{"compound": "B1 ZnTe", "method": "GGA-PBEsol", "incompressibility [GPa]": 65, "experiment": "ZnTe (F-43m): bulk modulus 51 GPa"}
{"compound": "ordered Cd0.2Hg0.4Zn0.4Se", "space_group": "R3m", "method": "PET-OMat-S (machine-learned potential)", "incompressibility [GPa]": 46}
{"compound": "KLuTe2", "space_group": "R-3m", "method": "MACE-MPA-0 (machine-learned potential)", "incompressibility [GPa]": 28}
{"compound": "UAsS", "space_group": "I4/mmm", "method": "SevenNet-l3i5 (machine-learned potential)", "incompressibility [GPa]": 80, "experiment": "UAsS (P4/nmm): bulk modulus 105 GPa (high-pressure energy-dispersive X-ray diffraction)"}